PBEsol gives tetragonal Rb₂SCl₄Br₂ [I4/mmm] an average volume per atom of 27.9 Å3/atom. PBEsol gives hexagonal CdIn₂HfO₆ [P6̄m2] a R(589 nm) of 14.77 %, a n(589 nm) of 2.205, an optical constant k at λ = 589 nm of 0.275, a n(193 nm) of 2.163 and an optical constant k at λ = 193 nm of 0.879. r²SCAN gives monoclinic Cs₂RbKCd₄Sb₄ [C2/m] (at 2 GPa) a computed Eg of 0.65 eV. HSE06 gives rhombohedral NaAlS₂ [R3m] a computed Eg of 3.45 eV. PBEsol gives rhombohedral MgPd₄O₈ [R3̄m] (+3.6% shear strain between [11-20] and [1-100]) (remark: doubtful: the cells may differ in a second way, such as a distortion that only some of them made, so their differences needn't come from the stated change) a density of states within about 0.4 eV of the Fermi energy of 0.482 states/eV per atom. HSE06 predicts that tetragonal Co₄Cu₃ [I4/mmm] (-2% uniaxial strain along [100]) (remark: doubtful: the cells may be in different spin or electronic states, so their differences needn't come from the stated change) has a density of states within about 0.2 eV of the Fermi energy of 0.257 states/eV per atom, a spin polarization near the Fermi level of -27.80 % and a largest local magnetic moment (spin contribution) of 2.053 μ_B. r²SCAN predicts that 3R-cuprous ferrite has a magnetic moment per atom of 1.25 μB/atom. In the lab, it shows a saturation moment per atom of 1.25 μB (delafossite, rhombohedral, powder, in a saturating field, 8 K, pulsed-field magnetization). LAK gives rhombohedral BaGa₂P₂O₇ [R32] (remark: doubtful: the cell's symmetry or starting geometry may have kept it from a lower structure) a harmonic mean of the directional hole effective masses of 1.204 m_0.